First-principles data

cotunnite-type SnCl₂ | r2SCAN+rVV10 | highest zone-centre vibrational wavenumber excluding the longitudinal-optical (LO) shift: 254 cm⁻¹ | frequency of the most intense Raman mode in the 120–400 cm⁻¹ range: 202 cm⁻¹ | Raman scattering efficiency of the strongest peak in the 120–400 cm⁻¹ range: 634.5 10⁻⁹ per cm and steradian | combined scattering efficiency of all Raman peaks from 120 to 400 cm⁻¹ (longitudinal optical phonons omitted): 1590.2 10⁻⁹ per cm and steradian | fraction of the full spectrum's integrated Raman intensity due to the strongest line from 120 to 400 cm⁻¹: 27 %
monoclinic KGeCl₃ (No. 11) | r2SCAN+rVV10 | highest zone-centre vibrational wavenumber excluding the longitudinal-optical (LO) shift: 327 cm⁻¹ | frequency of the most intense Raman mode in the 120–400 cm⁻¹ range: 247 cm⁻¹ | Raman scattering efficiency of the strongest peak in the 120–400 cm⁻¹ range: 726.5 10⁻⁹ per cm and steradian | combined scattering efficiency of all Raman peaks from 120 to 400 cm⁻¹ (longitudinal optical phonons omitted): 1182.8 10⁻⁹ per cm and steradian | fraction of the full spectrum's integrated Raman intensity due to the strongest line from 120 to 400 cm⁻¹: 55 %
orthorhombic Cs₂MgCl₄ (No. 62) | r2SCAN+rVV10 | highest zone-centre vibrational wavenumber excluding the longitudinal-optical (LO) shift: 397 cm⁻¹ | frequency of the most intense Raman mode in the 120–400 cm⁻¹ range: 272 cm⁻¹ | Raman scattering efficiency of the strongest peak in the 120–400 cm⁻¹ range: 31.3 10⁻⁹ per cm and steradian | combined scattering efficiency of all Raman peaks from 120 to 400 cm⁻¹ (longitudinal optical phonons omitted): 42.9 10⁻⁹ per cm and steradian | fraction of the full spectrum's integrated Raman intensity due to the strongest line from 120 to 400 cm⁻¹: 45 %
CsMgF3 (Pm-3m) | r2SCAN+rVV10 | highest zone-centre vibrational wavenumber excluding the longitudinal-optical (LO) shift: 316 cm⁻¹ | frequency of the most intense IR-active mode: 277 cm⁻¹ | relative contribution of the strongest band to the total infrared intensity: 88 % | IR intensity of the strongest mode: 1121 km/mol per formula unit | total IR intensity per unit volume: 17.54 km/mol per Å³
CaOs2P2 (I4/mmm) | DFT (r2SCAN) | highest zone-centre vibrational wavenumber excluding the longitudinal-optical (LO) shift: 409 cm⁻¹ | min. optical phonon freq.: 111 cm⁻¹ | phonon ω_rms: 251 cm⁻¹
tetragonal YBi₂O₄I (No. 123) | DFT (r2SCAN) | highest zone-centre vibrational wavenumber excluding the longitudinal-optical (LO) shift: 534 cm⁻¹ | wavenumber of the most intense Raman band: 58 cm⁻¹ | Raman efficiency of the most intense line above 50 cm⁻¹: 566.4 10⁻⁹ per cm and steradian | total Raman scattering efficiency above 50 cm⁻¹ (excluding LO modes): 1142.1 10⁻⁹ per cm and steradian | integrated intensity of the strongest Raman peak relative to the total above 50 cm⁻¹ (LO modes excluded): 50 %
orthorhombic SiSe₂ | r2SCAN+rVV10 | highest zone-centre vibrational wavenumber excluding the longitudinal-optical (LO) shift: 505 cm⁻¹ | frequency of the most intense Raman mode in the 120–400 cm⁻¹ range: 244 cm⁻¹ | Raman scattering efficiency of the strongest peak in the 120–400 cm⁻¹ range: 1784.8 10⁻⁹ per cm and steradian | combined scattering efficiency of all Raman peaks from 120 to 400 cm⁻¹ (longitudinal optical phonons omitted): 2196.6 10⁻⁹ per cm and steradian | fraction of the full spectrum's integrated Raman intensity due to the strongest line from 120 to 400 cm⁻¹: 52 %; vs measured: highest zone-centre phonon = 515 cm⁻¹ (bulk chain structure of edge-sharing tetrahedra, Raman)
rhombohedral Cs₂Mg(CO₃)₂ (No. 166) | DFT (r2SCAN) | highest zone-centre vibrational wavenumber excluding the longitudinal-optical (LO) shift: 1417 cm⁻¹ | frequency of the most intense Raman mode in the 120–400 cm⁻¹ range: 139 cm⁻¹ | Raman scattering efficiency of the strongest peak in the 120–400 cm⁻¹ range: 93.1 10⁻⁹ per cm and steradian | combined scattering efficiency of all Raman peaks from 120 to 400 cm⁻¹ (longitudinal optical phonons omitted): 99.0 10⁻⁹ per cm and steradian | fraction of the full spectrum's integrated Raman intensity due to the strongest line from 120 to 400 cm⁻¹: 37 %
rhombohedral B₂C₂O₇ (No. 155) | DFT (r2SCAN) | highest zone-centre vibrational wavenumber excluding the longitudinal-optical (LO) shift: 1620 cm⁻¹
trigonal SrAs₂O₆ (No. 162) | r2SCAN+rVV10 | highest zone-centre vibrational wavenumber excluding the longitudinal-optical (LO) shift: 761 cm⁻¹ | frequency of the most intense Raman mode in the 700–1400 cm⁻¹ range: 750 cm⁻¹ | Raman scattering efficiency of the strongest peak in the 700–1400 cm⁻¹ range: 208.2 10⁻⁹ per cm and steradian | combined scattering efficiency of all Raman peaks from 700 to 1400 cm⁻¹ (longitudinal optical phonons omitted): 218.4 10⁻⁹ per cm and steradian | fraction of the full spectrum's integrated Raman intensity due to the strongest line from 700 to 1400 cm⁻¹: 81 %
cubic Sr₂OsH₆ (No. 225) | DFT (r2SCAN) | highest zone-centre vibrational wavenumber excluding the longitudinal-optical (LO) shift: 1909 cm⁻¹ | min. optical phonon freq.: 132 cm⁻¹ | H vibrational wavenumber (in phase with its own images): 1184 cm⁻¹
orthorhombic BaVO₃F (No. 62) | DFT (r2SCAN) | highest zone-centre vibrational wavenumber excluding the longitudinal-optical (LO) shift: 959 cm⁻¹ | frequency of the most intense Raman mode in the 120–400 cm⁻¹ range: 134 cm⁻¹ | Raman scattering efficiency of the strongest peak in the 120–400 cm⁻¹ range: 561.2 10⁻⁹ per cm and steradian | combined scattering efficiency of all Raman peaks from 120 to 400 cm⁻¹ (longitudinal optical phonons omitted): 1527.3 10⁻⁹ per cm and steradian | fraction of the full spectrum's integrated Raman intensity due to the strongest line from 120 to 400 cm⁻¹: 22 %
trigonal CsRbSeO₃ (No. 164) | DFT (r2SCAN) | highest zone-centre vibrational wavenumber excluding the longitudinal-optical (LO) shift: 810 cm⁻¹ | frequency of the most intense Raman mode in the 120–400 cm⁻¹ range: 345 cm⁻¹ | Raman scattering efficiency of the strongest peak in the 120–400 cm⁻¹ range: 32.6 10⁻⁹ per cm and steradian | combined scattering efficiency of all Raman peaks from 120 to 400 cm⁻¹ (longitudinal optical phonons omitted): 32.6 10⁻⁹ per cm and steradian | fraction of the full spectrum's integrated Raman intensity due to the strongest line from 120 to 400 cm⁻¹: 17 %
SrCN2 (I4/mcm) | DFT (r2SCAN) | highest zone-centre vibrational wavenumber excluding the longitudinal-optical (LO) shift: 2024 cm⁻¹ | frequency of the most intense Raman mode in the 120–400 cm⁻¹ range: 233 cm⁻¹ | Raman scattering efficiency of the strongest peak in the 120–400 cm⁻¹ range: 349.2 10⁻⁹ per cm and steradian | combined scattering efficiency of all Raman peaks from 120 to 400 cm⁻¹ (longitudinal optical phonons omitted): 610.2 10⁻⁹ per cm and steradian | fraction of the full spectrum's integrated Raman intensity due to the strongest line from 120 to 400 cm⁻¹: 44 %
Li2V8Au3H7 (I4mm) | DFT (r2SCAN) | highest zone-centre vibrational wavenumber excluding the longitudinal-optical (LO) shift: 1281 cm⁻¹ | min. optical phonon freq.: 12 cm⁻¹ | H vibrational wavenumber (in phase with its own images): 1063 cm⁻¹
tetragonal TlAlO₂ (No. 122) | r2SCAN+rVV10 | highest zone-centre vibrational wavenumber excluding the longitudinal-optical (LO) shift: 878 cm⁻¹